Simulation summary

WC predicts that L12 Au3Ag (space group Pm-3m, #221) has an atomic volume of 17.2 Å^3/atom. WC gives Cs2TiF6 (space group P-3m1, #164) (+1.5% equibiaxial strain in (0001)) an atomic volume of 18.3 Å^3/atom. When unstrained Cs2TiF6 (P-3m1) is measured, the volume is 18.59 Å³/atom (295 K, diffraction). DFT (PBE) gives Li2BaGa2 (space group I4/mmm, #139) an atomic volume of 24.7 Å^3/atom. PET-MAD-S 1.6 (machine-learned potential) gives SnSiC2 (space group P-4m2, #115) (uniaxial strain ∥ [100]: -1.6%) an atomic volume of 12.9 Å^3/atom. DFT (r2SCAN) predicts that InGa3N4 (space group P3m1, #156) has an atomic volume of 12.4 Å^3/atom. GFN1-xTB (tight binding) gives NbW3S3Se5 (space group Pm, #6) (+2.4% equibiaxial strain in (001)) an atomic volume of 18.5 Å^3/atom. DFT (PBEsol) gives hexagonal GaP an atomic volume of 20.0 Å^3/atom. When GaP (F-43m) is measured, the volume is 20.24 Å³/atom (diffraction). PET-MAD-S 1.6 (machine-learned potential) predicts that AgTaO3 (space group R-3c, #167) (uniaxial strain ∥ [0001]: -1.5%) has an atomic volume of 12.0 Å^3/atom. As measured, unstrained AgTaO3 (R3c) has a volume of 12.10 Å³/atom (diffraction). DFT (PBEsol) gives TaNbCo4 (space group F-43m, #216) an atomic volume of 12.2 Å^3/atom. MACE-MPA-0 (machine-learned potential) gives PbAl2HfO6 (space group R32) an atomic volume of 10.9 Å^3/atom. DFT-LDA gives Mn6GaPdN2 (space group Fm-3m, #225) an atomic volume of 10.1 Å^3/atom. DFT (r2SCAN) gives YScAlInN4 (space group Cm, #8) (uniaxial strain ∥ [001]: +1.2%) an atomic volume of 12.2 Å^3/atom. DFT-LDA gives xenotime YPO4 an atomic volume of 11.5 Å^3/atom. As measured, YPO4 (I41/amd) has a volume of 11.87 Å³/atom (diffraction). DFT (PBEsol) predicts that HfZrTi2Nb2N6 (space group P3m1, #156) (-2.4% equibiaxial strain in (0001)) has an atomic volume of 10.2 Å^3/atom. rSCAN predicts that SnGeSe2 (space group P4/mmm) has an atomic volume of 24.8 Å^3/atom. MEAM (force field) gives B2 MgY (space group Pm-3m) (started as CsCl type) an atomic volume of 26.6 Å^3/atom. Measurements on it find a volume of 27.37 Å³/atom (diffraction). PET-OMat-S (machine-learned potential) gives hexagonal Na3P an atomic volume of 23.6 Å^3/atom. Experiment gives it a volume of 23.32 Å³/atom (165 K, diffraction). DFT-LDA predicts that MnFe2Pt4Ni5 (space group Pmm2, #25) has an atomic volume of 12.1 Å^3/atom. MACE-MPA-0 (machine-learned potential) gives MnFe4Pt2Ni3 (space group Pm) (-0.5% uniaxial strain along [010]) an atomic volume of 12.7 Å^3/atom. PET-MAD-S 1.6 (machine-learned potential) gives tetragonal Mo2N an atomic volume of 11.9 Å^3/atom. Measurements on it find a volume of 11.76 Å³/atom (diffraction). MACE-MPA-0 (machine-learned potential) predicts that wurtzite AlP has an atomic volume of 20.8 Å^3/atom. GFN1-xTB (tight binding) gives Ga2AlP3 (space group P3m1, #156) (+1.2% equibiaxial strain in (0001)) an atomic volume of 22.5 Å^3/atom. vdW-DF-cx gives YNi2B2C (space group I4/mmm, #139) (+2% equibiaxial strain in (001)) an atomic volume of 10.8 Å^3/atom. PET-MAD-S 1.6 (machine-learned potential) gives IrCu3 (space group Cmmm, #65) an atomic volume of 12.7 Å^3/atom. DFT (PBEsol) predicts that Cu2ZnSnS4 (space group I-42m) (+1.5% biaxial strain in the (110) plane) has an atomic volume of 19.8 Å^3/atom. As measured, unstrained Cu2ZnSnS4 (I-4) has a volume of 20.02 Å³/atom (293 K, diffraction). SCAN gives Li2RhGaO4 (space group P-3m1, #164) an atomic volume of 11.2 Å^3/atom. DFT (PBEsol) predicts that NbTi2VS8 (space group P2/m, #10) has an atomic volume of 17.7 Å^3/atom. MACE-MPA-0+D3(BJ) (machine-learned potential) gives Al6PAs3Sb2 (space group Pmm2, #25) (uniaxial strain ∥ [010]: -2.4%) an atomic volume of 23.9 Å^3/atom. rev-vdW-DF2 predicts that ScGe2SbTe5 (space group P3m1, #156) (-2.4% equibiaxial strain in (0001)) has an atomic volume of 28.3 Å^3/atom. rev-vdW-DF2 predicts that SnC (space group Pmma, #51) has an atomic volume of 18.6 Å^3/atom. rigid-ion Morse (force field) predicts that Ba3ZrTi2O9 (space group P4mm, #99) (uniaxial strain ∥ [100]: +1%) has an atomic volume of 13.6 Å^3/atom. DFT (PBE) predicts that KAuSeO6 (space group P312) (at 12 GPa) has an atomic volume of 12.9 Å^3/atom.